Simulation summary

formula  space group  case  method  remark  result  measured
tetragonal La2RuIr3Sb4  P-4m2  -  r2SCAN meta-GGA  -  La 5d contribution to N(E_F) in states per eV per La atom 0.80; La 4f contribution to N(E_F) in states per eV per La atom 0.12; Ru 4d contribution to N(E_F) in states per eV per Ru atom 0.69; Ir 5d contribution to N(E_F) in states per eV per Ir atom 0.38; Sb 5s contribution to N(E_F) in states per eV per Sb atom 0.055; Sb 5p contribution to N(E_F) in states per eV per Sb atom 0.26  -
tetragonal ZrCu2Al2  I4/mmm  -  r2SCAN meta-GGA  -  absorption cross section per particle volume (C_abs/V) for a small sphere immersed in water, 400 to 700 nm 14 μm²/μm³; absorption cross section per particle volume (C_abs/V) for a small sphere immersed in water, 700 to 1350 nm 6.3 μm²/μm³  -
tetragonal Ti5NbSn2  I4/mmm  -  r2SCAN meta-GGA  -  average Ti Bader charge 0.72 e; average Nb Bader charge -0.44 e; average Sn Bader charge -1.57 e  -
Sr2Ni  C2/m  -  r2SCAN+rVV10  -  shortest Ni–Ni bond length 2.29 Å; Sr–Ni nearest-neighbor distance 2.97 Å  -
cubic Sr3Pd4Ge4  I-43m  -  r2SCAN meta-GGA  -  unscreened Drude plasma frequency ħω_p 3.46 eV; ħω of the lowest plasmon 12.06 eV; negative of the ratio of the real to the imaginary part of the permittivity at 633 nm 0.10; solar absorptance of an opaque sample 44 %; visible light transmission (VLT) through a 10 nm film 34 %; average imaginary part of the interband relative permittivity (800–2500 nm) 26  -
monoclinic Y2Mg2Ge3  C2/m  -  r2SCAN meta-GGA  -  formation energy from the elements -0.65 eV per atom  -
rhombohedral KCeSe2  R-3m  -  r2SCAN+rVV10  -  local magnetic moment on Ce 1.01 μ_B  -
orthorhombic TbPtSn  Pnma  -  r2SCAN meta-GGA  4f levels left out  computed SOC-corrected band gap 0.00 eV  -
monoclinic PaVCl6  C2/m  -  r2SCAN+U+rVV10  -  atomic volume 26.3 Å³/atom  -
orthorhombic Ba5SrPd  Immm  -  r2SCAN meta-GGA  -  atomic volume 57.2 Å³/atom  -
monoclinic AgSnO(AsO4)  C2/c  119Sn Mössbauer parameters  r2SCAN meta-GGA  -  Sn isomer shift relative to CaSnO3 or SnO2 0.08 mm/s; quadrupolar splitting for Sn 1.80 mm/s; zz component of the Sn electric-field-gradient tensor in its principal axis system -21.4 ×10²¹ V/m²; quadrupole asymmetry parameter for tin 0.29  -
hexagonal LaIr3Pd2  P6/mmm  -  r2SCAN meta-GGA  -  ρλ product along the least favorable axis 12.1 ×10⁻¹⁶ Ω m²  -
orthorhombic Ca5LaGa6  Cmmm  -  r2SCAN meta-GGA  metallic, and in good metals electrons carry most of the heat  bulk/shear modulus ratio 1.53; longitudinal sound velocity v_L 4.43 km/s; shear wave velocity 2.61 km/s; v_m 2.90 km/s; Debye temperature θ_D 296 K; κ_ph,min 0.63 W/m·K  -
triclinic C2H14Mn2N2O10P2  P1  -  r2SCAN+U+rVV10  -  in-plane m_e* 0.67 m₀; conduction-band density-of-states effective mass 0.74 m₀; conduction band effective density of states N_c at 300 K 1.6e+19 per cm³; energy distance to the next-lowest conduction band with the same spin orientation 0.96 eV; opposite-spin CB edge relative to the overall CB minimum 0.00 eV; effective hole mass 39 m₀  -
orthorhombic Pd5Te  Cmmm  -  r2SCAN meta-GGA  -  absorptive part of the interband relative permittivity at 0.5 eV 100; absorptive part of the interband relative permittivity at 0.75 eV 67; absorptive part of the interband relative permittivity at 1 eV 50; absorptive part of the interband relative permittivity at 1.25 eV 35; absorptive part of the interband relative permittivity at 1.5 eV 30; absorptive part of the interband relative permittivity at 2 eV 22  -
orthorhombic SrLaGa  Pnma  -  r2SCAN meta-GGA  -  bulk modulus 31 GPa  -
orthorhombic ZnPdRh2O6  Cmmm  -  r2SCAN meta-GGA  -  ⟨V_Bader⟩(Zn) 9.9 Å³; ⟨V_Bader⟩(Pd) 14.6 Å³; ⟨V_Bader⟩(Rh) 11.3 Å³; ⟨V_Bader⟩(O) 10.4 Å³  -
triclinic C14H17ClN2O3  P-1  -  r2SCAN+rVV10 shifted to the HSE06 gap  -  principal refractive index at 589 nm (12° from a) 1.55; refractive index at 589 nm nearly normal to the ac plane 1.86; c-axis refractive index at 589 nm 2.35  -
AuF  I41/amd  -  r2SCAN shifted to the HSE06 gap  -  index of refraction at 589 nm for light polarized perpendicular to the c-axis 2.53; c-axis refractive index at 589 nm 2.44  -
monoclinic In3SbSe6  P21/m  -  r2SCAN+rVV10  -  ⟨V_Bader⟩(In) 17.8 Å³; ⟨V_Bader⟩(Sb) 22.7 Å³; ⟨V_Bader⟩(Se) 30.3 Å³  -
monoclinic LaGaSe2  P21/m  -  r2SCAN+rVV10  -  conduction-band effective mass 0.38 m₀  -
cubic CrPd3H  Pm-3m  -  r2SCAN meta-GGA  -  Pd–H nearest-neighbor distance 1.98 Å; Cr–Pd nearest-neighbor distance 2.80 Å  -
orthorhombic Sc5AuSb2  Pbam  -  r2SCAN meta-GGA  -  number of electrons in occupied 5p states per Sb atom 4.0; centre of gravity of the occupied Sb 5p states with respect to the Fermi energy -3.43 eV  -
Cu  Fm-3m  -  r2SCAN meta-GGA  -  C11 202 GPa; C12 144 GPa; C44 91.4 GPa  C11 = 168.4 GPa (fcc), C12 = 124.9 GPa (0 K, adiabatic), C44 = 75.4 GPa (at room temperature, by averaging published measurements, on single crystals)